According to r2SCAN meta-GGA, Ta2Ni3Si (P6_3/mmc) has a volume-normalized absorption cross section of a small nanosphere in water (400–700 nm) of 13 μm²/μm³ and a volume-normalized absorption cross section of a small nanosphere in water (700–1350 nm) of 3.8 μm²/μm³.

At the r2SCAN+rVV10 level, C6H18Cl4P2W (P2_1/c) shows a W-site μ_spin magnitude (incl. SOC) of 1.04 μB.

At the r2SCAN meta-GGA level, Co3RhPd (Cmcm) shows a shortest Co–Co bond length of 2.29 Å, a first-neighbor distance r(Co–Pd) of 2.51 Å and a first-neighbor distance r(Co–Rh) of 2.58 Å.

According to r2SCAN meta-GGA, V6Si5 (Ibam) has a perceptual lightness L* of 77, an a* coordinate in CIELAB color space of -1, a b* value of 3 and a CIELAB chroma of 3.

Experiment gives URh2Si2 (I4/mmm) a volume of 15.94 Å³/atom (diffraction). According to r2SCAN meta-GGA, URh2Si2 (I4/mmm) has an average volume per atom of 16.4 Å³ per atom.

According to r2SCAN meta-GGA, Sb-121 Moessbauer spectrometry of BaFe4Sb12 (Im-3) has a δ(Sb) relative to InSb of -0.63 mm/s, a Sb Mössbauer quadrupole coupling constant e²qQ of 7.62 mm/s, a V_zz at the Sb nucleus of -17.4 ×10²¹ V/m² and an EFG asymmetry parameter η at the Sb site of 0.39.

At the r2SCAN meta-GGA level, Mg2Au5Ga (Pbam) shows a real dielectric function ε_1(633 nm) of -21 and an Im(ε) at 633 nm of 16.

At the r2SCAN meta-GGA level, ZrRh2Au (P4/mmm) shows a K_0 of 210 GPa.